First-principles data

* LaZrSi3 (P63/mmc): PET-OMAD-S (machine-learned potential) (remark: without LO-TO splitting) highest zone-center phonon frequency 491 cm-1
* Ba2InSi3 (Cm, #8): hybrid DFT (HSE06) theoretical band gap 0.00 eV
* MgB2SeS3 (Cm), +1.5% biaxial strain in the (100) plane: hybrid DFT (HSE06) lattice constant a 9.809 Å, lattice constant b 5.343 Å, lattice constant c 6.962 Å, density 2.800 g/cm³, mean distance to the nearest neighbour 2.037 Å, shortest distance from Mg to its first shell of neighbours 2.543 Å
* BaLaTi2O5 (P4/mmm, #123): MACE-MPA-0 (machine-learned potential) volume 13.8 Å³/atom
* Ti2Rh2BiAs (P-4m2, #115): PET-OMAD-S (machine-learned potential) bulk modulus 149 GPa
* GaAlNP (Pmc21): SCAN+rVV10 formation energy -0.72 eV/atom
* TaTiMo10 (P-1, #2): hybrid DFT (HSE06) volume 15.6 Å³/atom
* ScIrSi3 (I4mm, #107): PET-OMat-S (machine-learned potential) volume 16.4 Å³/atom
* AgCuAl2 (I4/mmm, #139): DFT-PBEsol resistivity times mean free path, ρλ (in the basal plane) 7.824 10⁻¹⁶ Ω m², resistivity times mean free path, ρλ (along c) 8.002 10⁻¹⁶ Ω m²
* PdAuAgIn (I-4m2, #119), -2.4% (100) biaxial strain: hybrid DFT (HSE06) lowest optical phonon at the zone centre (negative if imaginary) 93.93 cm⁻¹
* Al6NP2As3 (P3m1, #156): HSEsol theoretical smallest direct gap 0.773 eV
* Cu3AlS4 (I-42m, #121), +2.25% [001] uniaxial strain: DFT-PBEsol density of states within about 0.2 eV of the Fermi level 0.653 states/eV per atom, energy relative to the unstrained cell 1.270 meV/atom, uniaxial stress, positive in tension 1.149 GPa
* CuPtAl2 (Pmmm, #47), constrained to the IrPtAl2 lattice: DFT (LDA) density of states within about 0.2 eV of the Fermi level 0.323 states/eV per atom, mean Fermi velocity 7.470 10⁵ m/s
* SnZn4Se5 (I-4m2, #119): PET-MAD-S 1.6 (machine-learned potential) (remark: without LO-TO splitting) highest zone-center phonon frequency 229 cm-1
* Rb2Cd2SnTe4 (C2/m): PET-MAD-S 1.6 (machine-learned potential) formation energy -0.78 eV/atom
* Co2B (I4/mcm, #140): DFT-PBEsol lowest optical phonon at the zone centre (negative if imaginary) 162.9 cm⁻¹
* CsO3Cl (P2_1/m, #11): DFT-PBEsol lowest optical phonon at the zone centre (negative if imaginary) 29.77 cm⁻¹
* Zr2PdAu3 (P4mm, #99): DFT (LDA) density of states within about 0.2 eV of the Fermi level 0.444 states/eV per atom
* MoRuIrO6 (P3m1), -0.5% biaxial strain in the (0001) plane: PET-OMat-S (machine-learned potential) (remark: without LO-TO splitting) highest zone-center phonon frequency 596 cm-1
* L12 AuNi3, constrained to the AuCu3 lattice: DFT (r2SCAN) theoretical band gap 0.00 eV
* CaIr2C2 (Fddd): DFT-PBEsol lowest optical phonon at the zone centre (negative if imaginary) 66.75 cm⁻¹
* Ga (R-3m), at 1 GPa: DFT (r2SCAN) (remark: without LO-TO splitting) highest zone-center phonon frequency 291 cm-1; vs measured: Ga (Cmce) at ambient pressure: highest zone-centre phonon 246 cm⁻¹ (Raman scattering)
* Zr2CB (P4mm, #99): SevenNet-l3i5 (machine-learned potential) shear modulus (Hill average) 122.7 GPa, Young's modulus (Hill average) 306.7 GPa, elastic constant C11 358.1 GPa, elastic constant C12 174.1 GPa, elastic constant C13 67.81 GPa, elastic constant C33 502.0 GPa
* Mn2NiGe (P4/mmm, #123): hybrid DFT (HSE06) volume 14.6 Å³/atom
* Ti6ZnGa (Pm-3): SCAN formation energy -0.28 eV/atom
* BaNiZnAl2 (I4mm, #107): DFT-PBEsol volume 20.2 Å³/atom
* AlSnTe3 (P-31m, #162), +1% (0001) biaxial strain: DFT (LDA) volume 30.9 Å³/atom
* ordered Al0.75Ga0.25P0.5As0.5 (Amm2, #38), +1.6% [100] uniaxial strain: HISS theoretical smallest direct gap 2.325 eV
* ordered Sn0.25Si0.75 (Cmcm, #63), -3% (001) biaxial strain, out-of-plane dimension fixed: GFN1-xTB (tight binding) energy relative to the unstrained cell 26.27 meV/atom, mean in-plane stress, positive in tension -6.234 GPa
* YMgB4 (P6/mmm, #191), (1,1) superlattice: DFT-PBEsol density of states within about 0.4 eV of the Fermi level 0.292 states/eV per atom, shear modulus (Hill average) 108.0 GPa, Young's modulus (Hill average) 261.8 GPa, elastic constant C11 355.3 GPa, elastic constant C12 72.26 GPa, elastic constant C13 59.11 GPa
* ordered InAs0.75Sb0.25 (R3m, #160), -0.5% (0001) biaxial strain: DFT (r2SCAN) energy relative to the unstrained cell 0.525 meV/atom, mean in-plane stress, positive in tension -0.563 GPa
* K3Ta2BiO9 (P-3m1, #164): DFT (r2SCAN) lattice constant a 5.716 Å, lattice constant c 7.007 Å, density 6.971 g/cm³, mean distance to the nearest neighbour 2.165 Å